Computed values

We ran DFT-r2SCAN on In4S3 (space group Pnnm) and found that its conduction-band effective mass is 0.26 m0.
We ran DFT-HSE06 on Pr4Sc3Rh5O18 (space group P2_1) (remark: 4f levels left out) and found that its computed smallest direct gap is 2.57 eV.
We ran DFT-r2SCAN on SrZnIn (space group P6_3/mmc) and found that its magnetic moment is 0.00 Bohr magnetons per atom.
We ran r²SCAN+rVV10 on alpha-cesium antimony chloride (space group P-3m1) and found that its conduction-band effective mass is 0.83 m0.
We ran DFT-PBEsol on NaAlSi3 (space group I4mm) and found that its formation energy from the elements is 0.10 eV/atom.
When silver antimony sulfide (space group R-3m) is calculated with r²SCAN+rVV10, the cell volume per atom is 20.9 Å3/atom. Experiment gives AgSbS2 (C2/c) a volume of 23.17 Å³/atom (diffraction).
We ran r²SCAN, from the Fermi surface on Li2ZnAl (space group F-43m) and found that its mean plasma energy ħω_p is 7.26 eV.
We ran DFT-r2SCAN on ZrNbAlC (space group P-6m2) and found that its magnetic moment is 0.00 Bohr magnetons per atom.
We ran DFT-r2SCAN on Heusler YAu2In (space group Fm-3m) and found that its mass density is 11.82 g/cm3, its formation energy with respect to competing phases is -10 meV/atom, its cohesive energy per atom is 4.12 eV/atom and its total DOS at the Fermi energy is 0.39 per eV per atom.
When copper(II) bromide (space group C2/m) is calculated with r²SCAN+rVV10, the cell volume per atom is 25.0 Å3/atom. As measured, it has a volume of 25.58 Å³/atom (293 K, diffraction).
When Hg3Nb2O2F8 (space group P1) is calculated with an independent-particle absorption spectrum (r²SCAN+rVV10, shifted to HSE06's gap), the double refraction for 589 nm light is 1.227, the 589 nm refractive index is 2.36 and the computed absorption onset relative to the band gap is 0.02 eV.
When Ra2Cd6As5 (space group R-3m) is calculated with r²SCAN+rVV10, the fraction of incident solar radiation absorbed by a flat surface is 63 %, the plasmonic figure of merit −ε′/ε″ at 1550 nm is 0.00, the R at 1550 nm is 50 %, the light transmittance τv of a layer of thickness 10 nm under daylight illumination is 37 %, the variation of reflectance R with polarisation at 1550 nm is 6 points and the ratio of the two largest principal plasma energies (smaller/larger) is 1.
We ran DFT-HSE06 on RaAc2Sn3O10 (space group P4/mmm) and found that its computed smallest direct gap is 3.69 eV, its mass density is 8.11 g/cm3 and its formation energy with respect to competing phases is 88 meV/atom.
We ran r²SCAN+rVV10 on KSn2SbTe4 (space group R-3m) and found that its formation energy with respect to competing phases is -6 meV/atom.
When Na2Sn2O3 (space group I2_13) is calculated with DFT-r2SCAN, the mass density is 4.76 g/cm3, the formation energy with respect to competing phases is 131 meV/atom and the cohesive energy per atom is 3.97 eV/atom.
When AuRhO2 (space group P6_3/mmc) (temperature: 300) is calculated with DFT-r2SCAN, the four-phonon scattering fraction for heat-carrying modes at 300 K from the Boltzmann transport equation with r2SCAN is 11 % and the Λ50 at 300 K (phonon BTE, r2SCAN) is 133.7 nm.
We ran DFT-HSE06 on KInZrBr6 (space group R3) and found that its computed smallest direct gap is 3.27 eV.
When Rh2H3 (space group R3m) is calculated with DFT-r2SCAN (remark: the magnetic order is undecided), the magnetic moment is 0.08 Bohr magnetons per atom.
When LaSb2 (space group Cmce) is calculated with r²SCAN+rVV10, the La EFG Vzz is 4.36 10²¹ V/m², the ηQ(La) is 0.56 and the frequency of the ¹³⁹La ±5/2 ↔ ±7/2 NQR transition is 4.50 MHz.
When CaZnNF (space group R-3m) (element: Zn) is calculated with PBEsol, harmonic, the softest optical mode frequency at q = 0 in GGA-PBEsol (negative if unstable) is 121 cm^-1, the highest Γ-point phonon frequency without LO-TO splitting (PBEsol) is 479 cm^-1, the PBEsol-calculated frequency of the lowest-lying cell-doubling phonon (negative for an unstable mode) is 56 cm^-1, the largest imaginary phonon frequency from PBEsol (shown as negative, 0 if none) is 0 cm^-1, the PBEsol highest phonon frequency ω_max is 530 cm^-1 and the average phonon frequency (PBEsol) is 271 cm^-1.
We ran DFT-HSE06 on CuInSnTe4 (space group I-4) and found that its computed band-gap energy is 0.58 eV.
When Hf2ReAg (space group P4/mmm) is calculated with anisotropic Eliashberg theory in PBEsol, the critical temperature within the anisotropic Migdal–Eliashberg formalism is 0.4 K.
When Li2ZrBi2 (space group P-3m1) is calculated with r²SCAN+rVV10, the formation energy from the elements is -0.49 eV/atom.
We ran DFT-r2SCAN on LaPS4 (space group Pnnm) and found that its r2SCAN-calculated ε_inf is 5.32.
We ran DFT-r2SCAN on NaClO2 (space group C2/c) and found that its optical dielectric constant is 2.61.
We ran DFT (LDA) on LiMg2AlS4 (space group I-4) and found that its TD-DFT optical penetration depth δp at λ = 30.4 nm is 420.9 nm, its TD-DFT optical penetration depth δp at λ = 58.4 nm is 27.9 nm, its TD-DFT reflectivity R at λ = 30.4 nm is 0.11 %, its TD-DFT reflectivity R at λ = 58.4 nm is 4.3 % and its attenuation length at λ = 30.4 nm normalized to its value at λ = 58.4 nm is 15.1.
When tetragonal BaNi2As2 is calculated with r²SCAN, from the optical spectrum, the plasma frequency of the conduction electrons is 4.54 eV. In experiments on BaNi2As2 (I4/mmm), the plasma energy is 4.33 eV (roughly, in the basal plane, from the sum rule up to 7,500 cm⁻¹, at 300 K, by optical reflectance, on a single crystal).
When MgPdSn (space group F-43m) (wavelength: 633, thickness: 10) is calculated with PBEsol, from the optical spectrum, the plasma frequency of the conduction electrons is 7.45 eV.
We ran r²SCAN+rVV10 on K3Re2P4 (space group Cm) and found that its formation energy from the elements is -0.45 eV/atom.
We ran r²SCAN+rVV10 on Mg2Pt3ZnSn3 (space group I-4m2) and found that its formation energy from the elements is -0.64 eV/atom.
When gallium trichloride (space group C2/m) is calculated with r²SCAN+D4, the cell volume per atom is 29.1 Å3/atom. Experiment gives it a volume of 29.31 Å³/atom (diffraction).
When TiGeTe6 (space group C2/m) is calculated with DFT-HSE06, the computed band-gap energy is 0.58 eV.